First-principles data

When Mg4IrCu3 (space group P4/mmm) is calculated with r2SCAN+SOC, the DOS near EF (about ±0.2 eV) is 0.383 states/eV per atom.

We ran HSE06 on Sc₄P₃S (space group Cmmm) (-1.6% (100) biaxial strain) and found that its DOS near EF (about ±0.2 eV) is 0.174 states/eV per atom.

When tetragonal CuSrO₂ (+1.5% axial strain along [001] at fixed cross-section) is calculated with HSE06, the DOS near EF (about ±0.2 eV) is 0.140 states/eV per atom, the ΔE vs. the undeformed cell is 1.648 meV per atom and the uniaxial stress (tension positive) is 2.598 GPa.

When InCuSb (space group I4mm) (lattice fixed to that of AgInSb) is calculated with HSE03, the DOS near EF (about ±0.2 eV) is 0.394 states/eV per atom.

We ran GGA-PBEsol on B₄PNSb₂ (space group Pmm2) and found that its DOS near EF (about ±0.2 eV) is 0.094 states/eV per atom.

When ZnAg₂BaSi (space group Imm2) is calculated with r2SCAN+SOC, the DOS near EF (about ±0.2 eV) is 0.303 states/eV per atom.

When fct PtCo is calculated with LDA, the DOS near EF (about ±0.2 eV) is 1.131 states/eV per atom, the ⟨vF⟩ is 3.914 10⁵ m/s, the spin polarization near the Fermi level is -51.08 %, the largest local spin magnetic moment μ_spin is 1.705 μB and the orbital moment of the most magnetic element is 0.090 μB. Experiment gives PtCo (P4/mmm) an ordered moment of 1.7 μB (for Co, on a powder).

When Sc₃C (space group R-3c) is calculated with mBEEF (remark: doubtful: the average over energy may be far from the value at the Fermi level itself, and can even change the other way), the DOS near EF (about ±0.2 eV) is 1.286 states/eV per atom.

We ran r2SCAN+SOC on Hg₂ZrSb (space group I-4m2) (-1.6% (001) biaxial strain) and found that its DOS near EF (about ±0.2 eV) is 0.454 states/eV per atom and its ⟨vF⟩ is 4.771 10⁵ m/s.

We ran GGA-PBEsol on theta-CuAl₂ (space group I4/mcm) (+1.2% (100) biaxial strain) and found that its DOS near EF (about ±0.2 eV) is 0.348 states/eV per atom, its ΔE vs. the undeformed cell is 2.638 meV per atom and its mean biaxial stress (tension positive) is 2.330 GPa.

We ran mBEEF on Pd₄Sr₂As₃ (space group I-4m2) (at 6 gigapascals) and found that its DOS near EF (about ±0.2 eV) is 0.358 states/eV per atom.

We ran r2SCAN+rVV10 on Co₂TiAs₂ (space group P-3m1) (uniaxial [1-100] strain of +1.5%) and found that its DOS near EF (about ±0.2 eV) is 0.736 states/eV per atom.